How well do first-principles methods describe AgMn6(P3O10)(P2O7)2 (P21/m)?

Volume
- calculated, r2SCAN+U: 11.84 Å³/atom
- measured: 12.21 Å³/atom (diffraction)